First-principles data

r²SCAN run on wolframite-type NiMoO4 (space group P2/c, no. 13), +1.6% strain applied along the [010] axis finished: highest spin magnetic moment among all atomic sites = 1.642 μB, energy relative to the unstrained structure = 1.330 meV atom⁻¹, uniaxial stress (tension positive) = 2.711 GPa [lab value: unstrained NiMoO4 (C2/m): ordered moment 1.45 μB (for Ni, 1.5 K, neutron powder diffraction)]
LDA run on 1T-PtS2 (remark: doubtful: it relaxed to a cell whose proportions differ from the given one's by over 8%) finished: cell volume per atom = 16.5 Å^3/atom [lab value: volume 18.26 Å³/atom (diffraction)]
TASK run on C5H3IN2O2 (space group P1), at 4 GPa (remark: doubtful) finished: hole effective mass (harmonic mean over directions) = 1.178 m₀
r²SCAN run on Na4Ga4As3P (space group P1, no. 1) finished: me* = 0.15 m₀
GGA-PBEsol run on MgHg2ZnTe4 (space group I-4, no. 82) finished: bulk modulus B = 42 GPa
GGA-PBEsol run on Pt2Sn3 (space group P6_3/mmc, no. 194) finished: cell volume per atom = 21.4 Å^3/atom [lab value: volume 21.08 Å³/atom (diffraction)]
GGA-PBEsol run on InAlP2 (space group P-4m2), +3% uniaxial strain along [001] finished: lowest optical phonon frequency at Γ (imaginary shown as negative) = 98.04 cm^-1, average ε∞ = 9.642, orientationally averaged refractive index in the long-wavelength limit = 3.105 [lab value: InAlP2 (alloy, F-43m): refractive index 2.9251 (film, at 1735.21 nm, spectroscopic ellipsometry at 1.735 µm)]
r²SCAN run on Sr2LiAuIn4 (space group Amm2) finished: N(E) within ~0.2 eV of EF = 0.391 states/eV per atom
PBEsol+DMFT run on MoN (space group Pnma) finished: largest paramagnetic-state d-shell local moment at long times = 0.092 μB, largest instantaneous d-shell moment m_inst = 1.654 μB, quasiparticle mass renormalization = 1.121
MACE-MPA-0 (machine-learned potential) run on NiPd5 (space group C2/m, no. 12) finished: cell volume per atom = 14.8 Å^3/atom
WC run on Hf3Co6B3Si2Ge (space group Fmm2, no. 42) finished: N(E) within ~0.4 eV of EF = 0.528 states/eV per atom
rVV10 run on C4H5ClN2O4 (space group P2_1/c, no. 14), at 1.5 GPa finished: cell volume per atom = 9.4 Å^3/atom [lab value: C4H5ClN2O4 (P21/c) at ambient pressure: volume 10.63 Å³/atom (294 K, diffraction)]